First-principles data

orthorhombic dinickel silicide, Al(Si), x_Al = 12.5% by DFT (PBE) → unit cell dimension a 4.988 Å, unit-cell parameter b 3.747 Å, lattice constant c 7.121 Å, average bond length at the dopant site (10 nearest neighbors) 2.477 Å, change in average atomic volume 0.474 %
Sr2PbTiO6 [P4mm] by DFT (PBE) → unit cell dimension a 3.920 Å, lattice constant c 9.840 Å
ordered Sn0.5Si0.5O2 [Cmmm], Ga(Si), x_Ga = 12.5% by DFT (PBE) → unit cell dimension a 6.371 Å, unit-cell parameter b 6.519 Å, lattice constant c 2.999 Å, average bond length at the dopant site (6 nearest neighbors) 2.008 Å, change in average atomic volume 1.737 %
Ir2PtNiSi4 [Pm] by DFT (PBE) → unit cell dimension a 5.413 Å, unit-cell parameter b 3.500 Å, lattice constant c 6.009 Å
CuCr2Se4 [I4_1/amd] by DFT (PBEsol) → unit cell dimension a 7.223 Å, lattice constant c 10.21 Å
Ti5Nb [P6/mmm], Sc substituting for Ti (14-fold site), 1 in 30 by DFT (r2SCAN) → unit cell dimension a 4.622 Å, lattice constant c 5.653 Å, average bond length at the dopant site (14 nearest neighbors) 3.037 Å, change in average atomic volume 0.939 %
ordered In0.25Ga0.75N [P3m1], O(N) (site 1 of 4), x_O = 25% by DFT (PBEsol) → unit cell dimension a 3.307 Å, lattice constant c 10.87 Å, average bond length at the dopant site (4 nearest neighbors) 2.042 Å, change in average atomic volume 4.183 %
Mg5Pb [P-62m] by DFT (PBEsol) → unit cell dimension a 5.608 Å, lattice constant c 5.158 Å
ordered Mg0.5Zn0.5O [P4/mmm], Cu(Mg), substituted fraction x = 1/8 by DFT (PBEsol) → unit cell dimension a 3.020 Å, lattice constant c 4.199 Å, average bond length at the dopant site (6 nearest neighbors) 2.139 Å, change in average atomic volume 0.156 %
ordered In0.5Ga0.5N [P3m1], C(N) (next to 1 Ga and 3 In), substituted fraction x = 1/18 by DFT (PBE) → unit cell dimension a 3.391 Å, lattice constant c 5.587 Å, average bond length at the dopant site (4 nearest neighbors) 2.093 Å, change in average atomic volume 0.490 %
NbSTe [R3m] by PBE+D3(BJ) → unit cell dimension a 3.463 Å, lattice constant c 18.80 Å, calculated density 6.446 g/cm³, mean nearest-neighbour (NN) spacing 2.572 Å, average interlayer distance d 6.265 Å
ordered GeS1.5Se0.5, P(Se) in a sheet, substituted fraction x = 1/6 by DFT (PBEsol) → unit cell dimension a 3.366 Å, unit-cell parameter b 5.998 Å, thickness t measured between outermost atomic centres 3.167 Å, average bond length at the dopant site (3 nearest neighbors) 2.449 Å, relative change in area per atom -1.302 %
BiSbSTe2 [C2/m] by DFT (PBE) → unit cell dimension a 21.71 Å, unit-cell parameter b 4.241 Å, lattice constant c 7.337 Å, calculated density 6.090 g/cm³, mean nearest-neighbour (NN) spacing 2.883 Å, angle β between the conventional lattice vectors a and c 93.80 degrees
Ba5Si3 [P4/ncc] by DFT (PBE) → unit cell dimension a 8.512 Å, lattice constant c 16.69 Å; vs measured: a = 8.465, c = 16.45 Å (298 K, diffraction)
PtAu [P4/mmm] by DFT (PBEsol) → unit cell dimension a 2.813 Å, lattice constant c 4.033 Å
ordered LaNiGa1.5Al0.5 [Cmmm] by DFT (PBE) → unit cell dimension a 4.239 Å, unit-cell parameter b 17.78 Å, lattice constant c 4.268 Å, calculated density 6.518 g/cm³, mean nearest-neighbour (NN) spacing 2.646 Å, shortest interatomic distance d_min 2.433 Å
Hf2TaC3 [I4/mmm] by DFT (PBE) → unit cell dimension a 3.246 Å, lattice constant c 13.74 Å, calculated density 13.17 g/cm³, mean nearest-neighbour (NN) spacing 2.262 Å, shortest interatomic distance d_min 2.242 Å
ordered HfGe0.5Si0.5O4 [I-4], Zr(Hf) (site 1 of 2), substituted fraction x = 1/4 by DFT (PBEsol) → unit cell dimension a 4.785 Å, lattice constant c 10.43 Å, average bond length at the dopant site (8 nearest neighbors) 2.200 Å, change in average atomic volume 0.499 %
hexagonal lanthanum sesquioxide, Sr(La), x_Sr = 16.7% by DFT (PBEsol) → unit cell dimension a 3.917 Å, lattice constant c 6.046 Å, average bond length at the dopant site (7 nearest neighbors) 2.593 Å, change in average atomic volume 0.654 %
ordered Ta0.25Nb0.75As0.5P0.5 [Cm] by DFT (PBEsol) → unit cell dimension a 11.95 Å, unit-cell parameter b 3.358 Å, lattice constant c 6.792 Å, angle β between the conventional lattice vectors a and c 106.5 degrees
CdSn5O6 [Pm] by PBE+D3(BJ) → unit cell dimension a 6.029 Å, unit-cell parameter b 3.898 Å, lattice constant c 8.925 Å, angle β between the conventional lattice vectors a and c 97.22 degrees
ordered In0.5Ga0.5As0.75Sb0.25 [Amm2], Pb(In), x_Pb = 12.5% by DFT (PBE) → unit cell dimension a 4.333 Å, unit-cell parameter b 8.600 Å, lattice constant c 12.29 Å, average bond length at the dopant site (4 nearest neighbors) 2.831 Å, change in average atomic volume 1.337 %
B19 MoPt by DFT (PBE) → unit cell dimension a 4.497 Å, unit-cell parameter b 2.746 Å, lattice constant c 4.962 Å, calculated density 15.77 g/cm³, mean nearest-neighbour (NN) spacing 2.746 Å, shortest interatomic distance d_min 2.746 Å; vs measured: a = 4.475, b = 2.729, c = 4.914 Å (on the paper's own axes); MoPt (phase not stated): density = 15.7 g/cm³ (approximate)
ordered HfS0.5SeTe0.5 [P3m1], Sb(Te), substituted fraction x = 1/4 by r2SCAN+D3(BJ) → unit cell dimension a 3.735 Å, lattice constant c 12.65 Å, average bond length at the dopant site (3 nearest neighbors) 2.927 Å, change in average atomic volume -0.704 %
ordered ZnS0.8Se0.2 [Cm], Ga(Zn) (site 3 of 5), substituted fraction x = 1/15 by DFT (PBE) → unit cell dimension a 6.768 Å, unit-cell parameter b 3.905 Å, lattice constant c 16.18 Å, average bond length at the dopant site (4 nearest neighbors) 2.526 Å, change in average atomic volume 1.709 %
TiRe [Cmmm] by DFT (PBE) → unit cell dimension a 3.103 Å, unit-cell parameter b 4.554 Å, lattice constant c 4.317 Å, calculated density 12.74 g/cm³, mean nearest-neighbour (NN) spacing 2.658 Å, shortest interatomic distance d_min 2.658 Å
pseudocubic cadmium indium selenide, at a (001) biaxial strain of +1% by DFT (PBEsol) → unit cell dimension a 5.840 Å, lattice constant c 5.849 Å; vs measured: unstrained CdIn2Se4 (P-42m): a = 5.823 Å (298 K, a = c)
K5Te3 [P-1], As substituting for Te (10-fold site), 1 in 12 by DFT (PBE) → unit cell dimension a 6.588 Å, unit-cell parameter b 10.35 Å, lattice constant c 10.20 Å, average bond length at the dopant site (10 nearest neighbors) 3.794 Å, change in average atomic volume -0.344 %
WMoO6 [Amm2] by rev-vdW-DF2 → unit cell dimension a 3.763 Å, unit-cell parameter b 3.778 Å, lattice constant c 14.32 Å, calculated density 6.128 g/cm³, mean nearest-neighbour (NN) spacing 1.812 Å, average interlayer distance d 7.161 Å
AgCu2Sn [Pmn2_1] by DFT (PBEsol) → unit cell dimension a 4.431 Å, unit-cell parameter b 5.030 Å, lattice constant c 5.508 Å, calculated density 9.567 g/cm³, mean nearest-neighbour (NN) spacing 2.701 Å, shortest interatomic distance d_min 2.677 Å
Ti3TaSi8 [Cm] by DFT (PBEsol) → unit cell dimension a 7.036 Å, unit-cell parameter b 7.157 Å, lattice constant c 6.945 Å
Pd4Ni2Ge3 [Amm2], Li(Pd) (site 3 of 3), x_Li = 6.25% by DFT (r2SCAN) → unit cell dimension a 3.495 Å, unit-cell parameter b 11.00 Å, lattice constant c 6.505 Å, average bond length at the dopant site (4 nearest neighbors) 2.538 Å, change in average atomic volume -0.644 %